According to WC, half-Heusler TiCoSb (-1.2% uniaxial deformation along [110]) has a calculated smallest valence-to-conduction band gap at the same k-point of 1.723 eV.
At the r²SCAN level, Sn2SiGe3 (Cm, no. 8) shows a ΔHf of 0.1 eV atom⁻¹.
According to PBEsol, FeCoNi (P3m1) (-1.5% uniaxial strain along [0001]) has a magnetic moment of 1.5 μ_B/atom. In experiments on unstrained Fe0.3333Co0.3333Ni0.3333 (alloy, Fm-3m), the saturation moment per atom is 1.7 μB (5 K, SQUID magnetometry).
According to PBE0@PBE, willemite-II Si3N4 (I-43d) (-1.5% biaxial strain in the (111) plane) has a calculated smallest valence-to-conduction band gap at the same k-point of 6.349 eV. In the lab, unstrained Si3N4 (Fd-3m) shows a band gap of 4.85 eV (powder, soft X-ray emission and absorption).